DFT results

compound & space group & case & theory & remark & result & lab value \\
\hline
CaZnAl$_{2}$ intermetallic & Cmcm & - & DFT-r2SCAN & - & ρ 3.37 g/cm^3; energy relative to competing phases 80 meV atom⁻¹; E$_{coh}$ per atom 2.95 eV per atom; total density of states (TDOS) at E$_{F}$ 0.34 per eV per atom & - \\
Na7Sn2I11 & C2/m & gap: HSE06, wavelength: 589, thickness: 500 & r²SCAN with independent particles and HSE06's gap, where absorption reaches 1 per μm & - & E(α = 1 μm⁻¹) 2.23 eV & - \\
barium platinum iodide (Ba$_{2}$Pt$_{2}$I) & P6$_{3}$/mmc & - & r²SCAN+rVV10 & - & plasma frequency maximized over polarization directions 2.82 eV; ω$_{p}$,mid/ω$_{p}$,min 4.2 & - \\
BaSn(PO4)2 & R-3 & - & DFT-HSE06 & - & computed min. direct gap 6.13 eV & BaSn(PO4)2 (C2/m): optical gap = 3.65 eV (UV absorption edge, UV-Vis absorption) \\
ordered In$_{0.5}$Ga$_{1.5}$Se$_{3}$ & P1 & - & evGW0 from r²SCAN & - & minimum vertical QP gap in eigenvalue-only self-consistent GW with fixed W (evGW0) 2.39 eV & - \\
SrCdIn intermetallic & Pnma & - & DFT-r2SCAN & - & planar-surface α$_{s}$ 42 %; −ε$_{1}$/ε$_{2}$ at 300 nm 0.86; reflectance R at λ = 300 nm 56 %; daylight transmittance at a film thickness of 10 nm 27 % & - \\
BaSiN2 & I-42d & - & PBE0 & - & DFT-PBE0 energy gap E$_{g}$ 3.98 eV & BaSiN2 (Cmce): optical gap = 4.1 eV (roughly, at an unstated temperature) \\
calcium zinc nitride (CaZnN) & P4/nmm & - & r²SCAN+rVV10 & - & atomic volume 15.4 Å^3/atom & - \\
protactinium telluride (Pa$_{3}$Te) & Pm-3m & - & linear response in PBEsol & - & electron-phonon coupling constant λ 0.20 & - \\
CuPt-ordered GaAlAs2 & R3m & - & optB86b-vdW & - & formation energy from the elements -0.42 eV per atom & - \\
lanthanum aluminum sulfide (LaAlS$_{3}$) & P6$_{3}$/mmc & - & a learned potential, on a structure that the potential relaxed and DFT didn't & - & volume after relaxation with a machine-learning interatomic potential instead of DFT 19.36 Å^3/atom; MLFF formation energy E$_{form}$ of the MLFF-optimised structure without DFT re-optimisation -1.715 eV per atom; MLP-predicted formation energy with respect to competing phases for a structure relaxed by the MLP only, without DFT 246 meV atom⁻¹ & - \\
Ir6GeP2 & I4/mmm & - & DFT-r2SCAN & - & planar-surface α$_{s}$ 32 %; −ε$_{1}$/ε$_{2}$ at 800 nm 2.98; reflectance R at λ = 800 nm 87 %; daylight transmittance at a film thickness of 10 nm 43 %; reflectance difference between polarizations at 800 nm 1 points & - \\
ThCoAl intermetallic & P-62m & - & DFT-r2SCAN & - & atomic volume 18.8 Å^3/atom & - \\
KCu2TaS4 & Ama2 & - & DFT-r2SCAN & - & atomic volume 23.7 Å^3/atom & - \\
ordered K$_{0.5}$Li$_{0.5}$I & P6$_{3}$/mmc & - & r²SCAN+rVV10 & - & formation energy from the elements -1.49 eV per atom & - \\
Tl2BiF5 & Amm2 & - & r²SCAN+rVV10 & - & energy relative to competing phases 41 meV atom⁻¹ & - \\
Sr3BiN & Pm-3m & - & r²SCAN, of the electrons alone, at long wavelengths & - & linear birefringence 0.000; refr. index 3.043 & - \\
Ga4As3P & P-43m & - & r²SCAN+rVV10 & - & formation energy from the elements -0.45 eV per atom & - \\
ytterbium scandium tantalum oxide (Yb$_{2}$ScTaO$_{6}$) & P2$_{1}$/c & - & DFT-r2SCAN & - & total magnetic moment per atom 0.00 μ_B/atom & - \\
In$_{2}$ZnSe$_{3}$S & Amm2 & - & optB86b-vdW & - & ρ 4.98 g/cm^3; energy relative to competing phases 47 meV atom⁻¹ & - \\
LiMgSn4 & P4/mmm & - & DFT-PBE & - & atomic volume 24.4 Å^3/atom & - \\
Ca$_{2}$TlAsTe$_{4}$ & P2$_{1}$/m & - & DFT-r2SCAN & - & total magnetic moment per atom 0.00 μ_B/atom & - \\
LuZrCN & R3m & - & DFT-r2SCAN & - & total magnetic moment per atom 0.00 μ_B/atom & - \\
Li5H3 & P-3m1 & - & DFT-r2SCAN & - & transparency bandwidth above the lowest plasmon energy 2.28 eV; hyperbolic bandwidth 1.13 eV; chroma 35; perceptual lightness L* 81; color coordinate a* 6; CIELAB b* 34 & - \\
Bi$_{3}$NaO$_{4}$Br$_{2}$ & Amm2 & - & r²SCAN, for one domain at 0 K & - & absolute value of the piezoelectric charge constant d$_{33}$ along the c axis 2.3 pC/N & - \\
BaGeP2 & I-42d & - & DFT-r2SCAN & - & total magnetic moment per atom 0.00 μ_B/atom & - \\
cesium bismuth zinc sulfide (Cs$_{2}$Bi$_{2}$ZnS$_{5}$) & Pnma & - & r²SCAN+rVV10 & without LO-TO splitting & highest-frequency Γ mode without LO–TO splitting 296 cm^-1 & - \\
scandium tungsten aluminum carbide (Sc$_{2}$WAlC$_{2}$) & P6$_{3}$/mmc & - & DFT-r2SCAN & - & atomic volume 14.2 Å^3/atom & - \\
Sc2ZrP2H2 & R-3m & - & DFT-r2SCAN & - & formation energy from the elements -1.24 eV per atom & - \\
TaS2 & C2/m & - & r²SCAN+rVV10, from the Fermi surface & - & average plasma frequency 2.23 eV & TaS2 (P63/mmc): plasma energy = 2.98 eV (single crystal, in the basal plane, in-plane reflectivity) \\
Na2PdH5 & P4/mmm & - & linear response in r²SCAN & - & electron-phonon coupling constant λ 0.21 & - \\
MgZnSi & F-43m & - & DFT-r2SCAN & - & r2SCAN electron-phonon resistivity at room temperature in the lowest-resistivity direction 78.96 micro-ohm cm; r2SCAN electrical resistivity anisotropy ratio (max/min) 1; phonon-limited resistivity at 77 K from the Ziman formula (r2SCAN) 12.02 micro-ohm cm; phonon-limited temperature coefficient of resistivity α (300 K) 0.37 % per K; Drude relaxation time at room temperature (r2SCAN) 23.7 fs; intraband plasma energy at the r2SCAN level 1.62 eV & - \\